Simulation summary

At the r2SCAN meta-GGA level, CdTlN3O6 [R3, No. 146] shows a mean atomic volume of 13.9 Å3/atom. When it is measured, the volume is 14.07 Å³/atom (diffraction). At the AM05 level, CaB2C2 [Pnnm, No. 58] shows a mean atomic volume of 10.9 Å3/atom. According to DFT (PBEsol), GaAlB2P4 [Pm, No. 6] ((100)-plane biaxial strain: -1.6%) has a mean atomic volume of 15.3 Å3/atom. At the r2SCAN meta-GGA level, SrScS2Cl [C2/m, No. 12] shows a mean atomic volume of 26.4 Å3/atom. According to PET-OMAD-S (machine-learned potential), YPdCu2 [Fm-3m, No. 225] has a mean atomic volume of 16.0 Å3/atom. At the DFT (PBEsol) level, CsKPH [P3m1, No. 156] shows a mean atomic volume of 29.9 Å3/atom. According to MACE-MPA-0 (machine-learned potential), chalcopyrite GaAlP2 ((001)-plane biaxial strain: -1.5%) has a mean atomic volume of 20.5 Å3/atom. According to r2SCAN meta-GGA, Sc3AlSi2 [Immm, No. 71] has a mean atomic volume of 18.8 Å3/atom.